Simulation summary

When α-sodium alanate is calculated with DFT (r2SCAN), the volume is 11.3 Å³ per atom. In the lab, it shows a volume of 11.92 Å³/atom (diffraction).

We ran DFT (r2SCAN) on the CuGeSr(0001) surface (P-6m2, #187) and found that its WF is 1.72 eV.

When NdSb3Te6 (R-3m, #166) is calculated with HSE06+D3, the heat of formation is -0.48 eV/atom.

When B2 MgRh is calculated with DFT (r2SCAN), the heat of formation is -0.47 eV/atom.

When Ag2MgSr2 (C2/c, #15) is calculated with DFT (r2SCAN), the r2SCAN resistivity of a square wire of width 8 nm at room temperature, including any spin-orbit correction is 47.0 micro-ohm cm, the electron Drude lifetime τD at room temperature from r2SCAN, with spin–orbit correction if any is 15.5 fs, the resistivity due to phonon scattering at 77 K, calculated with Ziman's formula is 4.73 micro-ohm cm, the ωp (r2SCAN + SOC correction, if any) is 3.72 eV, the r2SCAN phonon-limited temperature coefficient of resistivity α at room temperature with any correction for spin-orbit coupling is 0.346 % per K and the r2SCAN electrical resistivity anisotropy ratio (max/min, including any SOC correction) is 1.38.

We ran hybrid DFT (HSE06) on LuRuH3 (Cmcm) and found that its calculated smallest valence-to-conduction band separation at the same k-point is 1.10 eV and its calculated E_gap with SO coupling is 0.92 eV.

When Cd2MgSe3 (Imm2, #44) is calculated with r²SCAN+rVV10, the calculated bandgap energy is 1.69 eV.

When Dy2GaSn (P21/m, #11) is calculated with r²SCAN+rVV10, the bulk modulus B is 77 GPa.